DFT results

Co4RhNiAl6 (Imm2) (uniaxial [001] strain of +1%) was studied in HSE06, where its theoretical bandgap equals 0.00 eV. Sc3IrO6 (R-3) (-1% biaxial strain in the (0001) plane) was studied in HSE06, where its theoretical bandgap equals 3.88 eV. Within M06-SX, Pb2Mg2SSe3 (P4mm) (-1.5% biaxial strain parallel to (110)) is found to have a theoretical bandgap of 1.63 eV. Within HISS, ZrSe2 (P4/nmm) (at the lattice parameters of PuSe2) is found to have a theoretical bandgap of 0.00 eV. In the lab, unstrained ZrSe2 (P-3m1) shows an optical gap of 1.2 eV (nominal composition, actually Se-deficient, optical measurements). Within HSE06, V11Co (Immm) (+2.4% [001] uniaxial strain, lateral dimensions fixed) is found to have a theoretical bandgap of 0.00 eV. D024 ZrPd3 (P63/mmc) was studied in HSE06, where its theoretical bandgap equals 0.00 eV. Within r2SCAN, MgScAu4Zn2 (R3m) (R3m ordered phase, 50% dissimilar pairs) is found to have a theoretical bandgap of 0.00 eV. Within HSE06, NiSi (Pmmn) (strained +3.6% in shear between [100] and [001]) is found to have a theoretical bandgap of 0.00 eV. As measured, unstrained NiSi (Pnma) has a band gap of 0 eV (metallic, no gap). Within CAM-B3LYP, ordered InAs0.4Sb0.6 (Imm2) is found to have a theoretical bandgap of 2.09 eV. In experiments on InAs0.4Sb0.6 (alloy, F-43m), the optical gap is 0.1 eV (298 K, approximate composition of gap minimum; may be raised by Moss-Burstein shift, optical absorption). Within r2SCAN, Co2PtNi2Al5 (P4mm) (P4mm ordered phase, 9% dissimilar pairs) is found to have a theoretical bandgap of 0.00 eV. Li2AgTaSeS3 (P1) was studied in HSE06, where its theoretical bandgap equals 0.68 eV. Within r²SCAN+rVV10, Hf3Zr3PdSb2 (P-62m) is found to have a theoretical bandgap of 0.00 eV. HfTa2Ge2 (P4/mbm) (uniaxial [110] strain of +2%) was studied in HSE06, where its theoretical bandgap equals 0.00 eV. Within HSE12, AgBiOSe (P4/nmm) is found to have a theoretical bandgap of 1.34 eV. When AgBiOSe (P4/nmm) is measured, the band gap is 0.96 eV (powder, optical characterization). Within HSE06, ordered K0.6Na0.4Br (I4/mmm) is found to have a theoretical bandgap of 5.29 eV. CdGa2S2Se2 (P1) was studied in HSE06, where its theoretical bandgap equals 2.72 eV. When CdGa2S2Se2 (phase not stated) is measured, the band gap is 2.67 eV (300 K, direct, absorption). Within rev-vdW-DF2, Se (C2221) (+0.5% uniaxial strain along [100]) is found to have a theoretical bandgap of 0.74 eV. Measurements on unstrained Se (grey (trigonal), P3121) find a band gap of 1.8 eV. Within r2SCAN, LaCoO3 (R-3c) (biaxially strained by +1% in the (0001) plane, cell otherwise fixed) is found to have a theoretical bandgap of 0.50 eV. Experiment gives unstrained LaCoO3 (rhombohedral distorted perovskite, R-3c) a band gap of 0.6 eV. Within evGW0@r²SCAN, AgZnPS2O2 (C2) is found to have a theoretical bandgap of 3.81 eV. LuPdAl (Pnma) (+1.5% uniaxial strain along [001]) was studied in HISS, where its theoretical bandgap equals 0.00 eV. MnN2O2 (P-3m1) was studied in r²SCAN+rVV10+SOC, where its theoretical bandgap equals 2.08 eV. Within HSE06, BaLaZnNbO6 (P1) is found to have a theoretical bandgap of 4.87 eV. Within HSE06, Sn3Bi6Te11Se (Cm) is found to have a theoretical bandgap of 0.85 eV. Within HSE06, TiIr2 (Cmmm) is found to have a theoretical bandgap of 0.00 eV.